1. alpha-GeTe (R3m), at 1.5 GPa: DFT (r2SCAN) lattice constant a 4.158 Å, lattice constant c 10.72 Å, density 6.215 g/cm³, mean distance to the nearest neighbour 2.805 Å, shortest distance from Ge to its first shell of neighbours 2.805 Å, longest distance from Ge to its first shell of neighbours 3.204 Å [measured: GeTe (R3m) at ambient pressure: a = 4.163 Å (powder X-ray diffraction), density 6.2 g/cm³]
2. Pb2ZrTiO6 (PZT 50/50) (P4/mmm, #123): DFT (PBE) lattice constant a 4.099 Å, lattice constant c 8.111 Å, density 7.914 g/cm³, mean distance to the nearest neighbour 2.162 Å
3. InGa2P3 (R3), at 4.5 GPa: DFT (PBE) lattice constant a 6.772 Å, lattice constant c 19.37 Å, density 4.497 g/cm³, mean distance to the nearest neighbour 2.368 Å, shortest distance from Ga to its first shell of neighbours 2.317 Å, longest distance from Ga to its first shell of neighbours 2.391 Å
4. Ba2TiVS6 (P-3m1): DFT (PBE) lattice constant a 6.787 Å, lattice constant c 5.661 Å, density 4.161 g/cm³, mean distance to the nearest neighbour 2.589 Å, shortest distance from Ba to its first shell of neighbours 3.392 Å, longest distance from Ba to its first shell of neighbours 3.509 Å
5. KAlRu2O6 (Imm2): DFT (r2SCAN) lattice constant a 5.801 Å, lattice constant b 7.207 Å, lattice constant c 5.165 Å, density 5.602 g/cm³, mean distance to the nearest neighbour 1.912 Å, shortest distance from K to its first shell of neighbours 2.299 Å
6. TiO2 (titanium dioxide) (P3121, #152): DFT (r2SCAN) lattice constant a 5.710 Å, lattice constant c 6.273 Å, density 2.246 g/cm³, mean distance to the nearest neighbour 1.808 Å, shortest distance from Ti to its first shell of neighbours 1.808 Å, longest distance from Ti to its first shell of neighbours 1.808 Å [measured: TiO2 (phase not stated): density 4.24 g/cm³ (given as specific gravity)]
7. In2ScGa2AlN6 (Cm, #8), -0.5% uniaxial deformation along [001]: DFT (PBEsol) lattice constant a 12.21 Å, lattice constant b 3.338 Å, lattice constant c 7.862 Å, density 5.620 g/cm³, mean distance to the nearest neighbour 1.973 Å, shortest distance from N to its first shell of neighbours 1.881 Å
8. HfTiN2 (Pmmn, #59), +0.75% (001) biaxial strain: DFT (PBE) lattice constant a 3.148 Å, lattice constant b 4.447 Å, lattice constant c 6.199 Å, density 9.733 g/cm³, mean distance to the nearest neighbour 2.178 Å, shortest distance from Hf to its first shell of neighbours 2.193 Å
9. NbSi3C2Ge2 (P3m1), at 15 GPa: DFT (PBEsol) lattice constant a 2.975 Å, lattice constant c 13.52 Å, density 5.550 g/cm³, mean distance to the nearest neighbour 2.055 Å, mean distance from the Nb site to its 10 nearest neighbours 2.822 Å
10. PdSe2 (palladium diselenide) (Pa-3, #205), initially orthorhombic Pbca: rVV10 lattice constant a 6.336 Å, density 6.904 g/cm³, mean distance to the nearest neighbour 2.528 Å, shortest distance from Pd to another atom 2.655 Å [measured: PdSe2 (distorted pyrite-type orthorhombic, Pbca): density 6.77 g/cm³]
11. La3ScGe3 (P-6m2, #187): DFT (LDA) lattice constant a 4.590 Å, lattice constant c 10.30 Å, density 6.002 g/cm³, mean distance to the nearest neighbour 2.916 Å, shortest distance from La to its first shell of neighbours 2.993 Å, longest distance from La to its first shell of neighbours 3.365 Å
12. W3MoO12 (P4/mmm), -1% biaxial strain in the (001) plane: DFT (PBEsol) lattice constant a 7.530 Å, lattice constant c 3.809 Å, density 6.455 g/cm³, mean distance to the nearest neighbour 1.886 Å, shortest distance from W to its first shell of neighbours 1.882 Å, longest distance from W to its first shell of neighbours 1.904 Å
13. HfTaAl3C4 (P-6m2), +1.6% uniaxial strain along [1-100]: DFT (PBEsol) lattice constant a 3.328 Å, lattice constant c 21.60 Å, density 7.912 g/cm³, mean distance to the nearest neighbour 2.071 Å, shortest distance from Ta to its first shell of neighbours 2.226 Å, longest distance from Ta to its first shell of neighbours 2.441 Å
14. Hf5MnSb2 (I4/mcm): DFT (PBE) lattice constant a 10.94 Å, lattice constant c 5.566 Å
15. NiPS3 (nickel phosphorus trisulfide) (C2/m, #12), +1.5% (001) biaxial strain: rVV10 lattice constant a 5.961 Å, lattice constant b 10.33 Å, lattice constant c 6.591 Å, density 3.190 g/cm³, mean distance to the nearest neighbour 2.157 Å, shortest distance from Ni to its first shell of neighbours 2.485 Å [measured: NiPS3 (C2/m): a = 5.808, b = 10.095, c = 6.63 Å (powder X-ray diffraction, on the paper's own axes)]
16. LaAgCu (P-6m2, #187): DFT (PBE) lattice constant a 4.580 Å, lattice constant c 3.836 Å, density 7.395 g/cm³, mean distance to the nearest neighbour 2.852 Å, shortest distance from Ag to its first shell of neighbours 2.644 Å, longest distance from Ag to its first shell of neighbours 2.644 Å
17. InAlS3 (R3c, #161), -1% (0001) biaxial strain: DFT (PBEsol) lattice constant a 6.239 Å, lattice constant c 16.93 Å, density 4.154 g/cm³, mean distance to the nearest neighbour 2.409 Å, shortest distance from S to its first shell of neighbours 2.383 Å, longest distance from S to its first shell of neighbours 2.676 Å
18. YCr2Ge (Ama2): DFT (PBE) lattice constant a 16.86 Å, lattice constant b 9.096 Å, lattice constant c 5.256 Å
19. InScO3 (P63/mmc, #194): DFT (PBE) lattice constant a 3.457 Å, lattice constant c 12.69 Å, density 5.254 g/cm³, mean distance to the nearest neighbour 2.101 Å
20. InGaN2 (Cm, #8): DFT (PBEsol) lattice constant a 12.42 Å, lattice constant b 3.340 Å, lattice constant c 7.943 Å, density 6.651 g/cm³, mean distance to the nearest neighbour 1.995 Å, β of the conventional cell 105.0 °
21. HfZrO4 (HZO) (Pmmn, #59): DFT (PBE) lattice constant a 3.605 Å, lattice constant b 3.606 Å, lattice constant c 10.51 Å, density 8.113 g/cm³, mean distance to the nearest neighbour 2.072 Å, shortest distance from Hf to its first shell of neighbours 2.067 Å
22. CsCl-type ruthenium monosilicide: DFT (PBE) lattice constant a 2.935 Å, density 8.479 g/cm³, mean distance to the nearest neighbour 2.542 Å, shortest distance from Si to its first shell of neighbours 2.542 Å, longest distance from Si to its first shell of neighbours 2.542 Å [measured: a = 2.9 Å (α, CsCl type), density 8.5 g/cm³ (β, B2)]
23. Cu5NiSn2 (Pmm2): DFT (r2SCAN) lattice constant a 4.294 Å, lattice constant b 5.338 Å, lattice constant c 4.800 Å, density 9.265 g/cm³, mean distance to the nearest neighbour 2.600 Å, shortest distance from Cu to its first shell of neighbours 2.562 Å
24. Hf3TiO8 (P2/m, #10), +0.5% (100) biaxial strain: DFT (PBE) lattice constant a 4.779 Å, lattice constant b 3.202 Å, lattice constant c 9.672 Å, density 7.981 g/cm³, mean distance to the nearest neighbour 2.050 Å, shortest distance from Ti to its first shell of neighbours 1.967 Å